Formula & Space group & System & Theory & Remark & Highest zone-center phonon frequency [cm-1] & lab value \\
\hline
CaCrMnP₂ & I4̄m2, no. 119 & - & GGA-PBEsol & without LO-TO splitting & 414 & - \\
HgCd₄Se₄Te & Imm2, no. 44 & - & r²SCAN & without LO-TO splitting & 185 & - \\
MgPt₂Cd & I4/mmm, no. 139 & - & GGA-PBEsol & without LO-TO splitting & 277 & - \\
stannite Cu₂ZnSiTe₄ & I4̄2m, no. 121 & at 6 GPa & HSE & without LO-TO splitting & 398 & - \\
SrHgF₄ & P4/mmm, no. 123 & - & BLYP & without LO-TO splitting & 371 & - \\
RbAgSnCl₆ & P312, no. 149 & on the lattice of CsAgSnCl6 & LDA & without LO-TO splitting & 280 & - \\
Al₂Te₂BrI & Cm, no. 8 & - & PET-OMat-S+D3(BJ) (machine-learned potential) & without LO-TO splitting & 425 & - \\
MgZnPb₂As₄ & I4̄, no. 82 & - & GGA-PBEsol & without LO-TO splitting & 298 & - \\
Sr₂PdPtAs₂ & Pc, no. 7 & - & MACE-MPA-0 (machine-learned potential) & without LO-TO splitting & 186 & - \\
CsSiSe3 & P-1 & - & PET-OMat-S+D3(BJ) (machine-learned potential) & without LO-TO splitting & 458 & - \\
Sn₂Ge₅Si & P3m1, no. 156 & +3% uniaxial strain along [0001] & GFN1-xTB (tight binding) & without LO-TO splitting & 349 & - \\
In₄Al₃As₂Bi₅ & R3m, no. 160 & - & r²SCAN & without LO-TO splitting & 339 & - \\
anatase TiO2 & I41/amd & - & GGA-PBEsol & without LO-TO splitting & 618 & highest zone-centre phonon = 639 cm⁻¹ (anatase, powder, Raman) \\
In3GaAs3Sb & Pm & - & PET-MAD-S 1.6 (machine-learned potential) & without LO-TO splitting & 223 & - \\
NbPt & Pmma & - & r²SCAN & without LO-TO splitting & 208 & - \\
Hf₂TiN₂ & R3̄m, no. 166 & - & PET-MAD-S 1.6 (machine-learned potential) & without LO-TO splitting & 540 & - \\
NiCuSb2 & P-3m1 & -1% biaxial strain in the (11-20) plane & HSE & without LO-TO splitting & 235 & - \\
Ga3AlB3N7 & R3m & - & PET-OMAD-S (machine-learned potential) & without LO-TO splitting & 1167 & - \\
BaAl₂SiSe₆ & P1, no. 1 & - & GGA-PBEsol & without LO-TO splitting & 432 & - \\
MgCd₄O₅ & I4̄, no. 82 & -2.25% uniaxial strain along [001], other dimensions held & r²SCAN & without LO-TO splitting & 540 & - \\
La₄In₂O & I4/mmm, no. 139 & - & HSE & without LO-TO splitting & 332 & - \\
Si₇C & Amm2, no. 38 & on the lattice of Ge7C & r²SCAN & without LO-TO splitting & 547 & - \\
Al₅P₃Sb₂ & I4̄m2, no. 119 & - & GGA-PBEsol & without LO-TO splitting & 419 & - \\
In4Al2PBi5 & P3m1 & - & r²SCAN & without LO-TO splitting & 312 & - \\
SnH₃Cl & Cmc2₁, no. 36 & at 4 GPa & PET-OMAD-S+D3(BJ) (machine-learned potential) & without LO-TO splitting & 1963 & - \\
LaYCo & Immm, no. 71 & +1.6% uniaxial strain along [100] & PET-OMat-S (machine-learned potential) & without LO-TO splitting & 174 & - \\
RhPt2Al2 & P-3m1 & - & r²SCAN & without LO-TO splitting & 348 & - \\
CTi2 & P-3m1 & - & r²SCAN & without LO-TO splitting & 619 & - \\
TiAl₂ & Cmmm, no. 65 & - & r²SCAN & without LO-TO splitting & 362 & - \\
WNi3Mg2 & P4/mmm & - & LDA & without LO-TO splitting & 302 & - \\
InTe & R3m, no. 160 & -1.5% biaxial strain in the (0001) plane & rev-vdW-DF2 & without LO-TO splitting & 200 & - \\
Cs₂AgAuTiS₄ & C222, no. 21 & - & r²SCAN & without LO-TO splitting & 404 & - \\